wurtzite InSb (space group P63mc, #186) / PW91 / bulk modulus B 37 GPa; vs measured: InSb (F-43m): bulk modulus = 48.1 GPa (single crystal, 0 K, ultrasonic pulses)
Al4P2AsSb (space group Cm) / GFN1-xTB (tight binding) / bulk modulus B 70 GPa
HfZrSi2S8 (space group I-4m2) / GGA-PBEsol / bulk modulus B 92 GPa
Ga3Al3P5As (space group P3m1, #156) / GFN1-xTB (tight binding) / bulk modulus B 67 GPa
LiPbN (space group P42/mmc, #131) / GGA-PBE / bulk modulus B 59 GPa
Ta3W3C5 (space group Cm, #8) / MACE-MPA-0 (machine-learned potential) / bulk modulus B 276 GPa
cubic ZrC / rVV10 / bulk modulus B 216 GPa; vs measured: bulk modulus = 206 GPa (298 K)
ZrWMo2Si4 (space group Pmm2) / PET-OMat-S (machine-learned potential) / bulk modulus B 169 GPa
IrCo2NiSi8 (space group C2/m, #12) / GFN1-xTB (tight binding) / bulk modulus B 141 GPa
cubic BaTiO3 (space group Pm-3m) / GGA-PBE / bulk modulus B 162 GPa; vs measured: bulk modulus = 200 GPa (cubic perovskite)
InGa2AsSb2 (space group I-4m2, #119) / PET-MAD-S 1.6 (machine-learned potential) / bulk modulus B 50 GPa
K2AuCuO4 (space group Amm2, #38) / SevenNet-0 (machine-learned potential) / bulk modulus B 39 GPa
Mg2GeSiO6 (space group R3, #146) / GGA-PBE / bulk modulus B 177 GPa
MgCdZn2O4 (space group Pmm2, #25) / DFT-LDA / bulk modulus B 140 GPa
Ga2B3P5 (space group Imm2, #44) / MACE-MPA-0 (machine-learned potential) / bulk modulus B 102 GPa
ScInAl2O6 (space group P-3m1, #164) / GGA-PBEsol / bulk modulus B 202 GPa
W2MoReS8 (space group Pmm2, #25) / PBE+D3(BJ) / bulk modulus B 58 GPa
CrAl5 (space group R-3c) / PET-OMat-S (machine-learned potential) / bulk modulus B 95 GPa
Cu (space group Fm-3m) / SevenNet-0 (machine-learned potential) / bulk modulus B 143 GPa; vs measured: bulk modulus = 140 GPa (fcc)
Y2Si3As4O3 (space group P-421m) / SevenNet-0 (machine-learned potential) / bulk modulus B 57 GPa
Li (space group Fm-3m) / PBE+D3(BJ) / bulk modulus B 16 GPa; vs measured: Li (Im-3m): bulk modulus = 11.1 GPa (polycrystal, 295 K, ultrasonic pulse-echo)
RuRhGa2 (space group Fm-3m, #225), in the RuCoGa2 lattice / GGA-PBEsol / bulk modulus B 303 GPa
Al8Te2Se3S3 (space group P3m1, #156) / PET-MAD-S 1.6+D3(BJ) (machine-learned potential) / bulk modulus B 34 GPa
B2 NiTi (space group Pm-3m) / GGA-PBEsol / bulk modulus B 174 GPa; vs measured: bulk modulus = 140 GPa (B2)